Simulation summary

## beta-cristobalite SiO₂ (space group I4̄2d), neutral Cu interstitial, biaxially strained by +1% in the (001) plane, cell of 24 atoms
DFT (PBEsol) results
calculated largest gap near EF: 1.345 eV
calculated energy separation between the highest filled and lowest empty states: 0.000 eV
experiment: undoped SiO2 (phase not stated): band gap = 9.0 eV (300 K)

## Pb₂SnS₂Se (space group P3m1), neutral S antisite on the Pb site (next to 3 S and 3 Se), supercell size: 24 atoms, reference: pure elements
PET-OMAD-S (machine-learned potential) results
defect formation energy: 2.1 eV

## MnW3 (space group Fm-3m)
SevenNet-0 (machine-learned potential) results
bulk modulus B0: 280 GPa

## Ag2As2S3Se3 (space group Cm)
PET-OMat-S (machine-learned potential) results
average volume per atom: 26 Å³ per atom

## BiInSe₃ (space group C2/m)
DFT-LDA results
remark: without LO-TO splitting
ω_max(Γ): 194 1/cm

## HfZrTi₂O₈ (space group P2)
DFT (r2SCAN) results
cell length a: 4.721 Å
cell parameter along the b axis: 5.636 Å
unit cell dimension c: 5.094 Å

## CuTe, neutral Cu vacancy in a sheet, 32-atom cell
DFT (PBE) results
work function: 4.7 eV

## (001)-oriented wolframite-type MgWO₄ surface, d_slab = 4.9 Å
HSE06@PBE results
calculated direct band gap: 6.318 eV
experiment: bulk MgWO4 (P2/c): band gap = 4.95 eV (77 K, excitation threshold of thermally stimulated luminescence)

## CrFe2, (10-10) film, about 10 Å thick ({211} on the underlying cubic axes)
DFT (PBEsol) results
calculated band gap Eg: 0.0 eV

## (100)-oriented GdNiSi surface (space group P4/nmm), d_slab = 6.0 Å
DFT (PBEsol) results
average nearest-neighbor distance: 2.460 Å
separation of the film's two opposite outermost atomic planes: 4.187 Å
minimum nearest-neighbour distance: 2.283 Å

## MgZnSn₂O₆ (space group R3), neutral vacant Sn site (site 1 of 2), supercell of 40 atoms
DFT (PBE) results
cell spin magnetic moment: 4 μB
maximum atom-resolved spin moment: 0.476 μB

## CdHgZnS₃ (space group P3m1), In incorporated on the Zn sublattice, +2% biaxial strain in the (0001) plane (indexed on the ordered cell), 1 in 4
optB88-vdW results
substitutional energy: 0.7 eV

## (100)-oriented SnSi₂ surface (space group Imma), 6.1 Å thick hydrogen-passivated film
DFT (PBEsol) results
ionisation energy: 4.6 eV

## InGaAlP3 (space group Cm), (010) surface, 5.9 Å film
DFT (PBEsol) results
EA: 5.0 eV

## RbRu2Ge2 (space group Fddd), (010) surface, 10.6 Å film
DFT (PBE) results
near-Fermi-level density of states (DOS, window half-width ≈ 0.2 eV): 0.649 states/eV per atom

## ordered Mg₀.₅Cd₀.₅S (space group R3m), Bi incorporated on the S sublattice (next to 3 Cd and 1 Mg), 1 of 14 replaced
DFT (PBE) results
cell spin magnetic moment: 0.998 μB
maximum atom-resolved spin moment: 0.270 μB

## (112̄0)-oriented K₂PdC₂ surface (space group P3̄m1), d_slab = 5.2 Å
HSE06@PBE results
calculated band gap Eg: 1.8 eV
experiment: K2PdC2 (P-3m1): optical gap = 2.55 eV (at the absorption edge's inflection point, at an unstated temperature, by diffuse reflectance, on a powder)

## Cs₂ZrF₆ (space group P3̄m1)
hybrid DFT (HSE06) results
calculated band gap Eg: 9.3 eV

## ordered GaTe₀.₅Se₀.₅, freestanding sheet
PBE+D3(BJ) results
remark: doubtful
EA: 4.4 eV

## ZrGeSi₄N₈ (space group Pm)
GFN1-xTB (tight binding) results
remark: doubtful: the cell and its end members may not have kept one structure
formation energy referenced to the Pm phases of GeSi₂N₄ and ZrSi₂N₄: -187.7 meV atom⁻¹

## AuMn (space group Pm3̄m), neutral vacant Au site, supercell of 32 atoms, under manganese-rich conditions
DFT (r2SCAN) results
remark: doubtful: it includes the strain energy of another functional's geometry
defect formation energy: 0.3 eV

## Co₅NiCu₂ (space group P2/m)
DFT-LDA results
magnetization M: 1.0 μB per atom

## IrAuAg₂ (space group Pmm2)
DFT-LDA results
near-Fermi-level density of states (DOS, window half-width ≈ 0.4 eV): 0.673 states/eV per atom

## BeZnO₂ (space group P3m1), B incorporated on the Be sublattice, 1 of 9 replaced
DFT (PBE) results
cell length a: 2.963 Å
unit cell dimension c: 5.060 Å
mean dopant-site bond length (CN = 4): 1.547 Å
ΔV/V (per-atom volumes): 0.372 %